| formula | space group | system | method | remark | volume [Å^3/atom] | measured |
|---|---|---|---|---|---|---|
| cubic SrF2 | Fm-3m | - | LAK | - | 16.4 | volume 16.26 Å³/atom (diffraction) |
| zinc-blende GaAs | F-43m | - | SCAN | - | 22.7 | volume 22.59 Å³/atom (diffraction) |
| monoclinic ZrLi2O3 | No. 15 | - | DFT-PBE | - | 10.4 | - |
| 1T-ZrSe2 | P-3m1 | - | HSE06+D3 | - | 23.8 | - |
| MnCsBr3 | No. 194 | - | LAK | - | 33.4 | volume 32.76 Å³/atom (diffraction) |
| Ho2Ba3P4S16 | No. 60 | - | DFT-r2SCAN | - | 25.2 | volume 24.58 Å³/atom (293 K, diffraction) |
| antimonselite (Sb2Se3) | - | - | DFT-HSE06 | - | 29.5 | volume 26.92 Å³/atom (diffraction) |
| antifluorite K2O | - | - | vdW-DF2 | - | 23.0 | volume 22.22 Å³/atom (diffraction) |
| chalcopyrite ZnGeAs2 | - | - | revTPSS | - | 22.6 | volume 22.40 Å³/atom (diffraction) |
| antifluorite PbMg2 | - | - | DFT-PBEsol | - | 26.6 | volume 26.38 Å³/atom (293 K, diffraction) |
| villiaumite (NaF) | - | - | rev-vdW-DF2 | - | 12.6 | volume 12.44 Å³/atom (303 K, diffraction) |
| hexagonal close-packed Tb | - | - | DFT (LDA) | - | 28.8 | volume 32.13 Å³/atom (diffraction) |
| beta-NaFeO2-type GaLiSe2 | - | - | DFT-PBE | - | 24.2 | volume 22.98 Å³/atom (diffraction) |
| Na2Zn3(SeO3)4 | C2/c | - | rVV10 | - | 14.5 | volume 14.16 Å³/atom (293 K, diffraction) |
| HoB2 | No. 191 | - | r2SCAN+D3 | - | 11.7 | volume 11.85 Å³/atom (diffraction) |
| Ga3Rh | No. 136 | - | DFT-r2SCAN | - | 17.3 | Ga3Rh (Cmc21): volume 15.56 Å³/atom (diffraction) |
| K3SbS4 | Cmc21 | - | optB86b-vdW | - | 28.4 | volume 29.12 Å³/atom (diffraction) |
| rock-salt CaTe | - | - | optB88-vdW | - | 32.1 | volume 31.93 Å³/atom (diffraction) |
| 6H-B NiBa3Sb2O9 | - | - | PBE0 | - | 13.9 | volume 14.15 Å³/atom (diffraction) |
| Fe2Se3O9 | No. 176 | - | HSEsol | - | 14.0 | volume 14.04 Å³/atom (293 K, diffraction) |
| orthorhombic EuF3 | - | - | PET-OMATPES (a learned potential that was trained on r2SCAN), at its own relaxed structure and not DFT's | - | 12.7 | volume 12.74 Å³/atom (diffraction) |
| cubic BaF2 | Fm-3m | - | DFT-r2SCAN | - | 20.1 | volume 19.86 Å³/atom (diffraction) |
| Nb2NiO6 | No. 60 | - | DFT-r2SCAN | - | 11.1 | volume 11.16 Å³/atom (diffraction) |
| NaCl-type GdN | - | - | DFT-HSE06 | - | 15.4 | volume 15.62 Å³/atom (diffraction) |
| ScSI | No. 59 | - | RPBE | - | 37.9 | - |
| C1b SnPtMn | - | - | DFT-r2SCAN | - | 19.9 | volume 20.47 Å³/atom (diffraction) |
| rock-salt TmTe | Fm-3m | 4f electrons in the valence | DFT-r2SCAN | - | 30.6 | volume 27.67 Å³/atom (diffraction) |
| monoclinic Ni3Ta | - | - | rVV10 | - | 12.6 | Ni3Ta (Pmmn): volume 12.34 Å³/atom (diffraction) |
| cubic double perovskite WZnBa2O6 | - | - | DFT (LDA) | - | 12.8 | volume 13.37 Å³/atom (diffraction) |
| SnNb2C MAX phase | - | - | DFT (LDA) | - | 15.3 | - |
| higher manganese silicide Mn15Si26 | - | - | DFT-PBE | - | 11.9 | volume 12.18 Å³/atom (diffraction) |
| delafossite GaAgO2 | No. 166 | r2SCAN-optimized structure | AFQMC | in a supercell of 12 atoms, carried to the infinite crystal by the RPA | 12.1 | GaAgO2 (Pna21): volume 13.59 Å³/atom (293 K, diffraction) |